Simulation summary

When La2Rh3Ga5 (Ibam) is calculated with r²SCAN, the volume is 18.9 Å3/atom.
We ran r²SCAN+U on GdYV2O8 (I-4m2) and found that its volume is 13.5 Å3/atom.
We ran r²SCAN+rVV10 on potassium sulfide (K2S5) (P212121) and found that its volume is 25.4 Å3/atom. Measurements on it find a volume of 26.66 Å³/atom (diffraction).
We ran r²SCAN on CdGaPS (R3m) and found that its volume is 22.5 Å3/atom.